First-principles data

In the lab, Al2O3 (R-3c) shows a band gap of 8.7 eV (α, single crystal). DFT-LDA gives alpha-alumina a computed E_gap of 6.39 eV.

Experimentally, AlGaO3 (alloy, R-3c) has a band gap of 6.45 eV (film, XPS energy-loss onset). LAK gives β-AlGaO₃ a computed E_gap of 4.43 eV.

GGA-PBE predicts that InN₂Y in No. 166 has a computed E_gap of 1.50 eV.

r²SCAN predicts that Ge2N2O in Cmc21 has a computed E_gap of 3.29 eV.

optB88-vdW gives N₃Nb₂Ti in No. 164 a computed E_gap of 0.00 eV.

In experiments on unstrained HfO2 (monoclinic, P21/c), the band gap is 5.7 eV. HSE predicts that polar orthorhombic hafnium oxide in No. 29 (under biaxial strain of +0.75% in the (001) plane) has a computed E_gap of 5.99 eV.

r²SCAN predicts that CuAu-ordered Ga₀.₅Al₀.₅N has a computed E_gap of 3.37 eV.

HSEsol gives SnHf2SiO8 in Cmm2 (on the lattice of SnGe2SiO8) a computed E_gap of 5.36 eV.